| Crystal | Symmetry | Case | Theory | Remark | Net moment [μB/atom] | measured |
|---|---|---|---|---|---|---|
| orthorhombic NdTe3 | Cmcm, orthorhombic | - | r2SCAN+D3(BJ) | - | 0.75 | - |
| hexagonal Mn3Sn | P63/mmc, hexagonal | (0001) surface, 4.2 Å slab | DFT-LDA | - | 1.75 | - |
| rhombohedral Rh2Co3 | R-3m, rhombohedral | - | MS-PBEl | - | 1.45 | - |
| B1 PuSb | - | - | PBEsol+SOC | - | 2.33 | saturation moment per atom 0.34 μB (single crystal, 5 K, SQUID magnetization) |
| Fr2MoOCl5 | I4mm | (100) surface, 3.6 Å film | DFT (PBEsol) | - | 0.11 | - |
| orthorhombic CoTeO3 | Pnma, orthorhombic | (100) surface, 12.0 Å slab | r2SCAN meta-GGA | not the ground state | 0.60 | - |
| FeCoNi6B4 | Amm2 | - | r2SCAN meta-GGA | - | 0.33 | - |
| cubic KReF6 | Fm-3m, cubic | - | DFT (PBEsol) | - | 0.25 | - |
| tetragonal Hf5Co4Zn | P4/mmm, tetragonal | - | HISS | - | 0.40 | - |
| rhombohedral Ir2CoPt | R3m, rhombohedral | - | DFT (PBEsol) | - | 0.42 | - |
| orthorhombic Cs2InCrI3Cl3 | Fmm2, orthorhombic | - | DFT-LDA | - | 0.30 | - |
| hexagonal AmCl3 | P63/m, hexagonal | (0001) surface, 6.2 Å slab | DFT (PBEsol) | - | 1.50 | - |
| rhombohedral BaOsF6 | R-3, rhombohedral | - | DFT (PBEsol) | - | 0.25 | - |
| tetragonal Fe4Pd4Ni | I4/mmm, tetragonal | (001) surface, 3.6 Å slab | HSE06 hybrid DFT | - | 1.81 | - |
| tetragonal MnCo3Al4 | P4/mmm, tetragonal | (110) surface, 4.0 Å slab | DFT (PBEsol) | - | 0.46 | - |
| RhPd4Ni4 | I4/mmm | (110) surface, 22.4 Å film | DFT (PBEsol) | - | 0.61 | - |